* ilmenite sodium bismuthate, on the r2SCAN structure: PBE0 calculated smallest direct gap 3.44 eV
* alpha-tin monosulfide [Pnma, orthorhombic]: PBE0 calculated smallest direct gap 2.30 eV [measured: smallest direct gap = 1.3 eV (orthorhombic, approximate)]
* CsBiGeS<sub>4</sub> [P2<sub>1</sub>/c, monoclinic]: HSE06+D3 calculated smallest direct gap 2.73 eV
* chalcopyrite-type zinc germanium phosphide, on the r2SCAN structure: HSE06 with spin-orbit coupling calculated smallest direct gap 2.03 eV [measured: smallest direct gap = 2.34 eV (300 K, reflectance spectra)]
* cubic spinel cadmium indate: LAK calculated smallest direct gap 1.70 eV
* aragonite CaCO3 [Pnma]: HSE06+D3 calculated smallest direct gap 6.26 eV
* LiOH (lithium hydroxide) [P4/nmm, tetragonal]: HSE06 calculated smallest direct gap 5.82 eV
* Ca2AlTaO6 [P21/c]: PBE0 calculated smallest direct gap 6.77 eV
* orthorhombic lanthanum indate [Pnma, orthorhombic], on the r2SCAN structure: DD-RSH-CAM with spin-orbit coupling calculated smallest direct gap 5.27 eV
* BaH<sub>2</sub> (barium hydride) [Pnma, orthorhombic]: r2SCAN+rVV10 calculated smallest direct gap 3.77 eV
* rhombohedral potassium iodate: r2SCAN+rVV10, corrected for spin-orbit coupling calculated smallest direct gap 2.52 eV [measured: KIO3 (P1): optical gap = 4.02 eV (single crystal, 298 K, optical absorption edge)]
* stephanite (Ag<sub>5</sub>SbS<sub>4</sub>), on the r2SCAN structure: HISS calculated smallest direct gap 2.03 eV [measured: band gap = 1.62 eV (stephanite, powder, diffuse reflectance spectroscopy)]
* pyromorphite (lead chlorophosphate): HSE06 calculated smallest direct gap 4.88 eV
* CdI2-type manganese(II) iodide, on the r2SCAN+U+rVV10 structure: G₀W₀@r2SCAN+U calculated smallest direct gap 4.58 eV [measured: MnI2 (P-3m1): band gap = 4.4 eV (film, 1 layer, scanning tunnelling microscopy and spectroscopy)]
* Tl<sub>4</sub>Nb<sub>2</sub>S<sub>11</sub> [P-1, triclinic]: r2SCAN+rVV10 calculated smallest direct gap 1.36 eV
* PrScO3 [Pnma], on the r2SCAN structure: DD-r2SCANH (remark: 4f levels left out) calculated smallest direct gap 6.94 eV [measured: band gap = 4.74 eV]
* K<sub>4</sub>Ge(P<sub>2</sub>S<sub>6</sub>)<sub>2</sub> [C2/c, monoclinic]: HSE06 calculated smallest direct gap 3.42 eV
* Pb<sub>2</sub>VO<sub>2</sub>(SeO<sub>3</sub>)<sub>2</sub>Cl [P2<sub>1</sub>, monoclinic]: HSEsol calculated smallest direct gap 2.71 eV
* orthorhombic barium orthosilicate [Pnma, orthorhombic], on the r2SCAN structure: r2SCAN0 calculated smallest direct gap 7.53 eV
* Tl2SeO4 [Pnma]: BEEF-vdW (remark: it relaxed far from the starting structure) calculated smallest direct gap 3.53 eV
* Mg2Pb [Fm-3m], on the r2SCAN structure: TASK calculated smallest direct gap 1.48 eV
* anti-ReO3 copper nitride: r2SCANh calculated smallest direct gap 1.44 eV [measured: Cu3N (Pm-3m): smallest direct gap = 2.15 eV (film, direct, activated reactive evaporation)]
* Pb<sub>3</sub>BiV<sub>3</sub>O<sub>12</sub> [Cc, monoclinic]: PBE calculated smallest direct gap 2.71 eV
* KGaSnSe<sub>4</sub> [I222, orthorhombic], on the r2SCAN+rVV10 structure: HLE17 calculated smallest direct gap 1.94 eV [measured: KGaSnSe4 (γ, cubic, Pa-3): band gap = 2.1 eV]